Simulation summary

Task: estimate the SCAN+rVV10 result for fluorite-type PtAl2 in Fm-3m, cubic.
Answer: N(E) within ~0.2 eV of EF 0.375 states/eV per atom and mean Fermi speed 10.35 10⁵ m/s

Q: What does PBEsol+D3(BJ) give for Na9NTe3 in Pm-3m, cubic?
A: The atomic volume is 24 A^3/atom.

Q: What does PET-OMat-S (machine-learned potential) give for PtTiGeSi in P4mm, tetragonal?
A: The enthalpy of formation is -0.5 eV atom⁻¹.

Q: What does PBEsol give for Al4BiAs2 in P1?
A: The calculated density is 4.923 g/cm³, the average nearest-neighbour interatomic distance is 2.527 Å, the unit cell dimension a is 6.306 Å, the unit-cell edge length b is 6.541 Å, the c is 8.137 Å and the average Al-site bond length (first coordination sphere) is 2.655 Å.

Task: estimate the r²SCAN+rVV10 result for BaSn5 in P6/mmm (remark: doubtful: it includes the strain energy of another functional's geometry).
Answer: enthalpy of formation -0.3 eV atom⁻¹

In experiments on Fe2B (I4/mcm), the saturation moment per atom is 1.27 μB (extrapolated to 0 K).
Task: estimate the r2SCAN result for Fe2B in I4/mcm (spins 120° spiral).
Answer: net spin moment 0.0 μB/atom

Task: estimate the r2SCAN result for CrPt4Cu3 in I4/mmm, tetragonal.
Answer: net spin moment 0.4 μB/atom

Q: What does PBEsol give for LiO2 in Fm-3m, cubic?
A: The N(E) within ~0.2 eV of EF is 0.701 states/eV per atom, the mean Fermi speed is 6.073 10⁵ m/s and the structural energy difference relative to the Pnnm form is 947.0 meV atom⁻¹.

Task: estimate the PBEsol result for Y2Pt3PdAl2 in P3m1 (-0.5% uniaxial strain along [0001]).
Answer: atomic volume 18 A^3/atom

Task: estimate the PBEsol result for Ca2ZnS3 in P-3m1.
Answer: single-crystal elastic constant C13 46.34 GPa, single-crystal elastic constant C33 121.4 GPa, single-crystal elastic constant C44 32.08 GPa, isotropic Poisson ratio (VRH) 0.340, polycrystalline P-wave velocity 5.612 km/s and transverse sound velocity vt of the polycrystalline aggregate 2.761 km/s

Q: What does HSE06 give for Sc2TiIn in P4/mmm, tetragonal?
A: The calculated bandgap energy is 0.0 eV.

Task: estimate the HSE06 result for Sc2HfO in P63/mmc.
Answer: N(E) within ~0.2 eV of EF 0.581 states/eV per atom

Q: What does MGGAC give for PbS2 in P63mc, hexagonal (on the lattice of SnS2)?
A: The calculated bandgap energy is 0.8 eV.

When GeSe (Pnma) at ambient pressure is measured, the band gap is 1.2 eV (optical).
Q: What does SCAN give for GeSe in P63/mmc, hexagonal (at 2 GPa)?
A: The calculated bandgap energy is 0.0 eV.

Q: What does PBEsol give for IrSe2 in Pa-3?
A: The N(E) within ~0.4 eV of EF is 0.706 states/eV per atom, the GH is 67.02 GPa, the Hill-averaged Young's modulus is 175.5 GPa, the single-crystal elastic constant C11 is 264.0 GPa, the single-crystal elastic constant C12 is 98.01 GPa and the single-crystal elastic constant C44 is 58.07 GPa.

Task: estimate the HSEsol result for V2Sn3Se10 in C2/m, monoclinic.
Answer: net spin moment 0.2 μB/atom

Q: What does HISS give for VCo5Al2 in R-3m, rhombohedral (remark: doubtful: the run may have ended in a false, metastable or unconverged electronic or spin state)?
A: The N(E) within ~0.2 eV of EF is 0.329 states/eV per atom, the spin polarisation in the vicinity of the Fermi level is -26.66 % and the largest local magnetic moment (spin contribution) is 1.758 μ_B.

Q: What does optB88-vdW give for SnZn6S7 in R3m, rhombohedral?
A: The calculated bandgap energy is 0.3 eV.

Task: estimate the PET-OMat-S (machine-learned potential) result for Ni3Sn2In in Cmcm, orthorhombic.
Answer: GH 34.28 GPa, Hill-averaged Young's modulus 92.75 GPa, isotropic Poisson ratio (VRH) 0.353, polycrystalline P-wave velocity 4.252 km/s, transverse sound velocity vt of the polycrystalline aggregate 2.029 km/s and Debye temperature from elastic constants 261.4 K

Experimentally, ZnAs2 (P21/c) has a formation enthalpy of -7.6 kcal/mol (298 K).
Q: What does r²SCAN+D4 give for ZnAs2 in Pa-3, cubic (remark: doubtful: it includes the strain energy of another functional's geometry)?
A: The enthalpy of formation is 0.1 eV atom⁻¹.

Task: estimate the BLYP result for BaAgPTe4 in I-4.
Answer: CBM effective mass 1.04 mₑ

Task: estimate the HSE06 result for Be2CuInTe4 in I-42m.
Answer: bulk modulus B0 55 GPa

Q: What does r2SCAN give for KTlBiH in P3m1, trigonal?
A: The bulk modulus B0 is 18 GPa.

Q: What does r²SCAN+D3(BJ) give for ordered Mg0.5Cd0.5Sn2O3 in Pm, monoclinic (remark: doubtful: the gap is so narrow that the bands may be inverted)?
A: The hole conductivity effective mass (directional harmonic mean) is 1.273 mₑ.